WC predicts that cubic MnRuNiAl in F-43m, No. 216 (uniaxially strained by +1.5% along [001]) has a N(E) within ~0.2 eV of EF of 0.664 states/eV per atom, an average Fermi velocity of 1.535 10⁵ m/s, a spin polarization ratio near the Fermi energy of 71.47 % and a highest spin moment of any atom of 3.040 μ_B. HSE06 gives tetragonal Cu2InGaTe4 in I-4, No. 82 (under 8 GPa pressure) a computed energy band gap of 1.66 eV. As measured, Cu2InGaTe4 (alloy, I-42d) has a band gap of 1.27 eV (film, optical absorption). HSE06 gives tetragonal NaLi2VO4 in I-42m, No. 121 a computed energy band gap of 5.43 eV. HSE06 predicts that InAl3P3Sb in P3m1 has a compression modulus of 74 GPa.